Computed values

SnRh2Ba2 (Immm); r²SCAN; shear modulus G 17 GPa; elastic modulus (E) 46 GPa
AlNa3As2 (Ibam); r²SCAN; V/N 24.1 Å³ per atom
Cr3RbS5 (C2/m), gap: own, wavelength: 365, period: 100, width: 30, height: 150; Meep, on r2SCAN; ER of the wire-grid polarizer (WGP) at 365 nm 17.8 dB; 365 nm transmittance as a wire-grid polarizer 70 %
La3SbN2 (Pmmn); HSE06; theoretical band gap 0.22 eV
AlTaOs2 (Fm-3m), (211) surface plane; r²SCAN; surface formation energy 3.53 J/m2
Li3AsO4 (Pmn21); HSE06; theoretical band gap 6.54 eV
Mg2Nd5 (C2/c); r2SCAN+rVV10 (remark: 4f levels left out); theoretical band gap 0.00 eV
Rb2BaC2O6 (R-3m); r2SCAN+rVV10; V/N 16.8 Å³ per atom
AlCu2BSe4 (I-4); r²SCAN; density ρ 5.20 g/cm3; energy relative to the most stable decomposition products 35 meV per atom; E_coh 3.92 eV per atom
GaYBa2Te5 (Cmc2_1); r2SCAN+rVV10; r2SCAN-BTE κ_l ∥ a at 300 K 2.59 W m⁻¹ K⁻¹; lattice contribution to the thermal conductivity along b at 300 K (Boltzmann transport, r2SCAN meta-GGA) 0.64 W m⁻¹ K⁻¹; κ_L,c(300 K) from DFT (r2SCAN) + phonon BTE 0.93 W m⁻¹ K⁻¹; Λ at κ_cum/κ_L = 0.5 (r2SCAN phonon BTE, 300 K) 22.5 nm; directionally averaged lattice thermal conductivity κ_l at 300 K for a monoisotopic composition (Peierls–Boltzmann equation, r2SCAN) 1.40 W m⁻¹ K⁻¹; four-phonon scattering fraction for heat-carrying modes at 300 K from the Boltzmann transport equation with r2SCAN 7.9 %
CdZn2Se3 (Cc); r2SCAN+rVV10; r2SCAN-BTE κ_l ∥ a at 300 K 6.26 W m⁻¹ K⁻¹; lattice contribution to the thermal conductivity along b at 300 K (Boltzmann transport, r2SCAN meta-GGA) 5.58 W m⁻¹ K⁻¹; κ_L,c(300 K) from DFT (r2SCAN) + phonon BTE 6.00 W m⁻¹ K⁻¹; Λ at κ_cum/κ_L = 0.5 (r2SCAN phonon BTE, 300 K) 162.0 nm; directionally averaged lattice thermal conductivity κ_l at 300 K for a monoisotopic composition (Peierls–Boltzmann equation, r2SCAN) 6.01 W m⁻¹ K⁻¹; four-phonon scattering fraction for heat-carrying modes at 300 K from the Boltzmann transport equation with r2SCAN 15.1 %
Zr8O3N2 (R-3m); r²SCAN; room-temperature resistivity 118.1 micro-ohm cm
ordered CdSe0.2S0.8 (R3m); r2SCAN+rVV10; net magnetization 0.00 Bohr magnetons per atom
FeSi-type cobalt monosilicide; r2SCAN, Reuss's bound at 300 K; B_R (300 K, r2SCAN) 234.4 GPa [observed: bulk modulus = 207 GPa]
CuAlTe2 (I-42d); at 0 K, r2SCAN+rVV10; maximum clamped Pockels coefficient r^S 2.52 pm/V; maximum clamped electro-optic figure of merit n³r 63.3 pm/V; maximum clamped electro-optic figure of merit n³r/ε (ε along the field) 6.29 pm/V
YPS (Pnma); HSE06; theoretical E_g^dir 0.86 eV
Hf2Y2N3 (C2/m), (31-1) surface plane; r²SCAN; work function 3.03 eV
MnAs2O6 (P-31m); r²SCAN; net magnetization 0.00 Bohr magnetons per atom
Nb3P (P4_2/n); r²SCAN; shear modulus G 77 GPa; elastic modulus (E) 206 GPa
Sc2HgO4 (Fd-3m), (100) surface plane; r²SCAN; IP 5.49 eV
Ba2ThS4 (Pbam); r2SCAN+rVV10; shear modulus G 24 GPa; elastic modulus (E) 62 GPa
scheelite-type barium tungsten oxide (I4_1/a); B3LYP; net magnetization 0.00 Bohr magnetons per atom
luzonite-type In0.75Ga0.25As (P-43m); HSE06; theoretical E_g^dir 0.58 eV [observed: In0.75Ga0.25As (alloy, F-43m): band gap = 0.57 eV (13 K, photoluminescence)]
SnCaBa (Pnma), temperature: 600, carriers: holes, doping: 19; AMSET, without screening, in r2SCAN with spin-orbit coupling; μ_p at 600 K from AMSET 6 cm²/Vs; p-type Seebeck coefficient S (10¹⁹ cm⁻³, 600 K, AMSET) 441 μV/K; maximum p-type power factor at 600 K from AMSET 5.8 μW/(cm K²)